ordered In₀.₇₅Ga₀.₂₅Se₀.₅S₀.₅ (space group P3m1), (0001) biaxial strain, ε = -1.5%
functional: PBE+D3(BJ)
volume: 25.9 Å³/atom

ordered Ga₁.₅Al₀.₅O₃ (space group Cm)
functional: r2SCAN
theoretical band gap: 3.07 eV
experiment: Ga1.5Al0.5O3 (alloy, monoclinic beta, C2/m): band gap 5.15 eV (film, XPS energy loss onset)

PbFCl-type SrFCl, +3% strain along the [100] axis, no transverse cell relaxation
functional: PBEsol
electron effective mass: 0.56 m_e

ordered Ge₀.₁₂₅Si₀.₈₇₅ (space group P4̄3m)
functional: r2SCAN
remark: doubtful: it includes the strain energy of another functional's geometry
formation energy: 0.01 eV/atom

TiAs (space group Fm-3m)
functional: PBEsol
bulk modulus: 128 GPa

orthorhombic tridymite (SiO₂) (space group C222₁)
functional: HSE06+D3(BJ)-ATM
theoretical smallest direct gap: 7.380 eV
experiment: SiO2 (P42/mnm): optical gap 8.75 eV (single crystal, 290 K, optical absorption threshold)

BiSbSe₃, 2D slab
functional: PBEsol
ionization potential: 5.58 eV

LuYCo₄ (space group F4̄3m)
functional: PET-OMat-S (machine-learned potential)
bulk modulus: 101 GPa

Bi₂TiAlO₆ (space group P4/mmm)
functional: r2SCAN
volume: 11.5 Å³/atom

HfZrN2 (space group P4/mmm)
functional: PBE
volume: 12.0 Å³/atom

ordered Si₀.₅Ge₂.₅N₄ (space group I4̄), (001) biaxial strain, ε = -1%
functional: PBE
remark: doubtful
hole mass (harmonic mean over directions): 1.476 m_e

Mg2AsH (space group P4/mmm)
functional: r2SCAN
formation energy: -0.50 eV/atom

BaCaAsI (space group Pmm2)
functional: PBE
volume: 48.7 Å³/atom

CaAg₄PSb (space group R3m), at the lattice parameters of SrAg₄PSb
functional: PBEsol
theoretical band gap: 0.00 eV

TiWCu₆ (space group Pmm2)
functional: PET-OMAD-S (machine-learned potential)
bulk modulus: 168 GPa

ordered TiSi₀.₇₅Ge₀.₂₅ (space group P2/m), +1% equibiaxial strain in (001), other strain components zero
functional: PBEsol
density of states within about 0.2 eV of the Fermi level: 0.557 states/eV per atom